Calculated properties

formula & space group & method & mean atomic volume of the MLFF-optimized structure [A^3/atom] & MLIP formation energy (MLIP-relaxed structures) [eV/atom] & ML-potential decomposition energy (negative if stable, all structures relaxed with the same potential) [meV/atom] & expt. \\
\hline
triclinic TaGaCu2Se4 & No. 1 & the learned potential PET-MAD, at its own relaxed structure and not DFT's & 26.10 & -0.499 & 146 & - \\
orthorhombic AgGe & No. 51 & the learned potential PET-MAD, at its own relaxed structure and not DFT's & 20.44 & 0.104 & 104 & - \\
hexagonal NiMg3 & No. 194 & the learned potential PET-OMATPES, at its own relaxed structure and not DFT's & 18.01 & -0.022 & 67 & - \\
Ba2Cu3 & R-3m & the learned potential PET-MAD, at its own relaxed structure and not DFT's & 33.07 & -0.005 & 49 & - \\
tetragonal NiMgN & No. 131 & the learned potential PET-OMATPES, at its own relaxed structure and not DFT's & 11.92 & -0.365 & 147 & - \\
monoclinic CrS2 (chromium disulfide) & No. 12 & the learned potential PET-OMATPES, at its own relaxed structure and not DFT's & 18.10 & -0.908 & 22 & - \\
monoclinic Sc2CoSrS6 & No. 12 & the learned potential PET-OMATPES, at its own relaxed structure and not DFT's & 21.45 & -1.675 & 69 & - \\
tetragonal SnSc & No. 141 & the learned potential PET-MAD, at its own relaxed structure and not DFT's & 22.55 & -0.699 & -11 & - \\
triclinic La2Ca2O5 & No. 2 & the learned potential PET-MAD, at its own relaxed structure and not DFT's & 15.51 & -3.428 & 51 & - \\
Pd3InSi2 & P6/mmm & the learned potential PET-MAD, at its own relaxed structure and not DFT's & 17.28 & -0.422 & 141 & - \\
TlNiInI6 & P-1 & the learned potential PET-OMat, at its own relaxed structure and not DFT's & 55.10 & -0.440 & 4 & - \\
orthorhombic CuNb2O6 (copper niobate) & No. 16 & the learned potential PET-MAD, at its own relaxed structure and not DFT's & 11.84 & -2.365 & 35 & CuNb2O6 (Pbcn): volume 11.26 Å³/atom (diffraction) \\
Cu2TaO4 & P21 & the learned potential PET-MAD, at its own relaxed structure and not DFT's & 11.83 & -1.764 & 94 & - \\
triclinic Ba4C3O2 & No. 2 & the learned potential PET-MAD, at its own relaxed structure and not DFT's & 21.62 & -1.274 & 61 & - \\
U2OsGa3 & P63/mmc & the learned potential PET-OMATPES, at its own relaxed structure and not DFT's & 18.59 & -0.415 & -54 & - \\
orthorhombic Cu2SrBaS3 & No. 59 & the learned potential PET-MAD, at its own relaxed structure and not DFT's & 22.15 & -1.453 & 69 & - \\